Simulation summary

DFT-r2SCAN gives H4Pb2CuO4Br2 (P4mm) (lattice fixed to that of H4Pb2CuO4Cl2) a largest local magnetic moment (spin contribution) of 0.663 μ_B and a median optical transition energy of 7.113 eV.
MS-PBEl predicts that VPtSe3Te (Cm) (+3% biaxial strain in the (100) plane) has a largest local magnetic moment (spin contribution) of 1.409 μ_B.
DFT-HSE06 gives NiBiF5 (C2/c) (parallel spins) a largest local magnetic moment (spin contribution) of 1.799 μ_B.
rVV10 gives NpO2F2 (R-3m) (+2% uniaxial strain along [11-20]) a largest local magnetic moment (spin contribution) of 0.785 μ_B, a ΔE vs. the undeformed cell of 2.311 meV atom⁻¹ and a σ_uniaxial (tensile > 0) of 2.374 GPa.
DFT-r2SCAN predicts that Mg3MnO4 (Pmmm) (+1.6% biaxial strain in the (010) plane) has a largest local magnetic moment (spin contribution) of 4.279 μ_B, an orbital moment m_orb of the most strongly magnetic element of 0.002 μ_B, a ΔE vs. the undeformed cell of 4.422 meV atom⁻¹ and a mean in-plane stress σ_∥ (positive = tensile) of 4.386 GPa.
DFT-PBEsol predicts that Pb2ErSbO6 (Fm-3m) has a largest local magnetic moment (spin contribution) of 2.851 μ_B.
DFT-r2SCAN predicts that PbGd2NiO5 (Immm) has a largest local magnetic moment (spin contribution) of 6.754 μ_B.
LAK predicts that Sr2CrTaO6 (P4/mcc) (remark: not the ground state) has a largest local magnetic moment (spin contribution) of 2.783 μ_B.
SOGGA11-X predicts that CaCr2S4 (P2/m) (spins parallel) has a largest local magnetic moment (spin contribution) of 3.083 μ_B.
SCAN gives CuMnO2 (P-1) a largest local magnetic moment (spin contribution) of 3.663 μ_B. In experiments on CuMnO2 (P-1), the ordered moment is 3.05 μB (triclinic, magnetically ordered, powder, for Mn, earlier neutron diffraction).
PBEsol+SOC gives WCo4Al (F-43m) (remark: doubtful) a largest local magnetic moment (spin contribution) of 0.334 μ_B.
DFT-PBEsol gives uranium(V,VI) oxide (U3O8) (P-62m) a largest local magnetic moment (spin contribution) of 0.565 μ_B and an E − E(Cmmm) of -3.01 meV atom⁻¹.